Task: estimate the DFT-PBE result for Lu3LaS4 (space group Pm-3m).
Answer: longitudinal sound velocity vl (polycrystalline) 4.325 km/s, S-wave velocity of the polycrystalline material 2.212 km/s and Debye characteristic temperature from elastic data 266.6 K

Experiment gives ZrO2 (monoclinic, P21/c) a smallest direct gap of 5.3 eV (electron energy loss spectroscopy).
Q: What does GW (G₀W₀@PBE) give for cubic ZrO2 (space group Fm-3m)?
A: The calculated minimum direct energy gap is 5.187 eV.

Q: What does PET-OMAD-S (machine-learned potential) give for M'-YTaO4 (space group P2/c) (+2.4% biaxial strain in the (010) plane)?
A: The energy difference ΔE with respect to the unstrained lattice is 13.99 meV atom⁻¹ and the average in-plane stress (tensile positive) is 7.378 GPa.

Task: estimate the MACE-MPA-0+D3(BJ) (machine-learned potential) result for Al2ScYO6 (space group P-3m1).
Answer: incompressibility 181 GPa

Q: What does PET-MAD-S 1.6 (machine-learned potential) give for Sn2Pb4C3Ge3 (space group P3m1) (remark: doubtful: it relaxed to a cell whose proportions differ from the given one's by over 8%)?
A: The heat of formation is 0.8 eV/atom.

Q: What does DFT-r2SCAN give for MoMnBiO6 (space group C2)?
A: The largest atomic spin magnetic moment is 3.770 μ_B.

Q: What does MACE-MPA-0 (machine-learned potential) give for Al2SrB2Se7 (space group R32)?
A: The wavenumber of the lowest-lying optical phonon at the Brillouin zone centre (negative if imaginary) is -73.38 1/cm.

Q: What does DFT-r2SCAN give for InSc2YN4 (space group P4mm)?
A: The wavenumber of the lowest-lying optical phonon at the Brillouin zone centre (negative if imaginary) is 113.2 1/cm.

Task: estimate the DFT-PBEsol result for Mo3Ta3C4Si2 (space group P-3m1) (remark: doubtful: it includes the strain energy of another functional's geometry).
Answer: heat of formation -0.3 eV/atom

Q: What does DFT-r2SCAN give for SnTi2BaS6 (space group P4/mmm)?
A: The D(E) averaged from about 0.2 eV below to about 0.2 eV above EF is 0.204 states/eV per atom.

Task: estimate the PET-MAD-S 1.6 (machine-learned potential) result for AlTi3Si2 (space group P63/mmc).
Answer: heat of formation -0.3 eV/atom

Task: estimate the MACE-MPA-0 (machine-learned potential) result for CdLi6Cl8 (space group Fm-3m).
Answer: heat of formation -1.8 eV/atom

Q: What does vdW-DF-C09 give for Ga6P5As (space group P3m1) (in the unit cell of In6P5As)?
A: The calculated bandgap is 0.0 eV.

Q: What does DFT-PBE give for RuBiO3 (space group R3c)?
A: The D(E) averaged from about 0.2 eV below to about 0.2 eV above EF is 0.694 states/eV per atom.

Task: estimate the DFT-PBEsol result for ZnPd2Sr2 (space group C2/c).
Answer: D(E) averaged from about 0.2 eV below to about 0.2 eV above EF 0.428 states/eV per atom

Q: What does DFT-r2SCAN give for V4TiZrSi12 (space group P2)?
A: The length of lattice vector a is 4.643 Å, the b is 6.440 Å, the length of lattice vector c is 8.093 Å, the density is 4.666 g cm⁻³, the ⟨dNN⟩ is 2.494 Å and the β (conventional cell) is 90.45 degrees.

Q: What does DFT-r2SCAN give for alpha-alane (AlH3) (uniaxial strain ε = +1% along [0001])?
A: The conduction-band effective mass is 0.33 m_0.

Q: What does DFT (LDA) give for TaVS5 (space group I4mm)?
A: The average volume per atom is 30 Å3/atom.

Measurements on HgS (α (cinnabar), P3121) find a formation enthalpy of -58.2 kJ/mol (298 K).
Task: estimate the r²SCAN+D4 result for HgS (space group P63/mmc) (remark: doubtful: it includes the strain energy of another functional's geometry).
Answer: heat of formation 0.0 eV/atom

Q: What does DFT-PBEsol give for Sc3GaO6 (space group R-3) (pressurized to 3 GPa)?
A: The calculated bandgap is 4.2 eV.

Task: estimate the DFT-PBEsol result for ordered Sn0.5Si4.5C (space group Cm) (uniaxial strain ε = -2% along [010]).
Answer: average volume per atom 17 Å3/atom

Task: estimate the rigid-ion Morse (force field) result for ordered Ge0.5Si0.5O2 (space group C2) (+2.4% (001) biaxial strain, out-of-plane dimension fixed).
Answer: energy difference ΔE with respect to the unstrained lattice 8.972 meV atom⁻¹ and average in-plane stress (tensile positive) 3.334 GPa

Q: What does DFT-r2SCAN give for HfAlLuO5 (space group Amm2) (pressurized to 6 GPa)?
A: The longest O–neighbour distance in the first coordination sphere is 2.317 Å and the volume change is -3.302 %.

In experiments on unstrained HfO2 (P21/c), the volume is 11.53 Å³/atom (diffraction).
Task: estimate the DFT (LDA) result for HfO2 (space group P42/nmc) (+0.75% biaxial strain in the (001) plane).
Answer: average volume per atom 11 Å3/atom